DFT results

crystal & symmetry & case & method & remark & mean atomic volume [Å³/atom] & observed \\
\hline
Ga3AlN3P & Cm & - & PET-MAD-S 1.6 (machine-learned potential) & - & 13.1 & - \\
tungsten monophosphide (WP) & P-6m2, no. 187 & - & SevenNet-0 (machine-learned potential) & - & 14.7 & WP (Pnma): volume 14.39 Å³/atom (diffraction) \\
InSc$_4$N$_5$ & I4/mmm, no. 139 & (001) in-plane biaxial strain of -0.75% & DFT (PBE) & - & 11.7 & - \\
cubic lead hafnium oxide & - & under 8 GPa pressure & DFT (PBE) & - & 13.8 & PbHfO3 (Pbam) at ambient pressure: volume 14.12 Å³/atom (diffraction) \\
Mo$_2$W$_2$S$_7$Se & P3m1, no. 156 & (0001) in-plane biaxial strain of +1% & GFN1-xTB (tight binding) & doubtful: it relaxed to a cell whose proportions differ from the given one's by over 8% & 17.8 & - \\
HgCs$_2$Te & Fm-3m, no. 225 & - & vdW-DF-C09 & - & 40.5 & - \\
calcite-type gallium orthoborate & R-3c, no. 167 & - & MACE-MPA-0 (machine-learned potential) & - & 9.0 & volume 8.53 Å³/atom (100 K, diffraction) \\
CoCuGeSi & Pmc21 & -1.2% uniaxial strain along [010] & DFT (PBEsol) & - & 12.9 & - \\